{"compound": "cotunnite (PbCl2)", "space_group": "Pnma", "system": "+0.75% biaxial strain in the (010) plane", "measured": "PbCl2 (Pnma): band gap 4.86 eV (probably a direct gap, at an unstated temperature, from optical spectra, on microcrystals embedded in NaCl)", "method": "DFT (PBEsol)", "theoretical smallest direct gap [eV]": 3.791}
{"compound": "CuF2", "space_group": "Pbca", "method": "rVV10", "theoretical smallest direct gap [eV]": 0.953}
{"compound": "ordered Mg0.25Zn0.75Te", "space_group": "Cm", "measured": "Mg0.25Zn0.75Te (alloy, F-43m): band gap 2.4 eV (UV-vis-NIR transmittance)", "method": "HSEsol", "theoretical smallest direct gap [eV]": 2.145}
{"compound": "Ge2SiN4", "space_group": "Imma", "system": "form 1 of Imma as input structure", "method": "r2SCAN meta-GGA", "theoretical smallest direct gap [eV]": 2.862}
{"compound": "SnAsSe", "system": "sheet", "method": "HSE06@PBE", "theoretical smallest direct gap [eV]": 2.499}
{"compound": "CaZnO2", "space_group": "P3m1", "method": "HSE06@PBE", "theoretical smallest direct gap [eV]": 3.320}
{"compound": "Zr3Sn3N8", "space_group": "R-3m", "method": "mBJ", "theoretical smallest direct gap [eV]": 2.655}
{"compound": "Cs2TaNbO6", "space_group": "P4/mmm", "method": "DFT (PBE)", "theoretical smallest direct gap [eV]": 1.397}
{"compound": "ordered CdSe0.5Te0.5", "space_group": "P3m1", "system": "uniaxial [1-100] strain of -2%", "method": "HSE06 hybrid DFT", "theoretical smallest direct gap [eV]": 0.717}
{"compound": "W2MoS3Se3", "system": "sheet, -1.2% in-plane uniaxial strain perpendicular to the shortest lattice vector", "method": "DFT (PBE)", "theoretical smallest direct gap [eV]": 1.788}
{"compound": "GaS", "space_group": "R3m", "system": "uniaxial [0001] strain of +3.6%", "measured": "unstrained GaS (hexagonal layered, P63/mmc): smallest direct gap 3.1 eV", "method": "PBE0@PBE", "theoretical smallest direct gap [eV]": 3.441}
{"compound": "Li5SbO", "space_group": "F-43m", "system": "on the lattice of Li5BiO", "method": "PBE+D3(BJ)", "theoretical smallest direct gap [eV]": 0.619}
{"compound": "alpha-Cs3Sb2Cl9", "space_group": "P321", "measured": "Cs3Sb2Cl9 (orthorhombic beta phase, Pnma): optical gap 2.86 eV (UV-vis absorption)", "method": "PBE0@PBE", "theoretical smallest direct gap [eV]": 3.867}
{"compound": "ordered Mg0.125Zn0.875O", "space_group": "Pm", "method": "DFT-LDA", "theoretical smallest direct gap [eV]": 1.060}
{"compound": "MgY2GeO6", "space_group": "P4/mmm", "system": "using the MgLa2GeO6 cell parameters", "method": "B3LYP", "theoretical smallest direct gap [eV]": 4.832}
{"compound": "CdGeO2", "space_group": "Pnma", "method": "DFT-LDA", "theoretical smallest direct gap [eV]": 1.952}
{"compound": "PbAl2ZrO6", "space_group": "R32", "system": "on the lattice of BaAl2ZrO6", "method": "r2SCAN meta-GGA", "theoretical smallest direct gap [eV]": 3.177}
{"compound": "P", "system": "sheet, +0.8% uniaxial strain along a shortest lattice vector", "method": "DFT (PBEsol)", "theoretical smallest direct gap [eV]": 0.682}
{"compound": "CdZnSSe", "space_group": "Pmm2", "system": "(100) plane strained biaxially by +0.75%", "measured": "Cd0.5Zn0.5S0.5Se0.5 (wurtzite, P63mc): band gap 2.43 eV (film, 300 K, optical transmission)", "method": "HSE06@PBE", "theoretical smallest direct gap [eV]": 1.849}
{"compound": "Cd2SeSO8", "space_group": "Amm2", "method": "HSE06 hybrid DFT", "theoretical smallest direct gap [eV]": 4.470}
{"compound": "hexagonal CsMgCl3", "system": "(0001) plane strained biaxially by -1.2%", "measured": "unstrained CsMgCl3 (P63/mmc): band gap 8.5 eV", "method": "HSE06@PBE", "theoretical smallest direct gap [eV]": 6.522}
{"compound": "SnWO5", "space_group": "I4mm", "method": "DFT (PBE)", "theoretical smallest direct gap [eV]": 2.069}
{"compound": "Cu2Ga2S3Se", "space_group": "C2", "measured": "CuGaS1.5Se0.5 (alloy, I-42d): optical gap 2.14 eV (temperature not clearly stated, probably 77 K, absorption)", "method": "GW (G₀W₀@PBE)", "theoretical smallest direct gap [eV]": 1.069}
{"compound": "TiO2(B)", "measured": "TiO2 (anatase, I41/amd): smallest direct gap 3.98 eV (experiment quoted from earlier work)", "method": "DFT-LDA", "theoretical smallest direct gap [eV]": 2.878}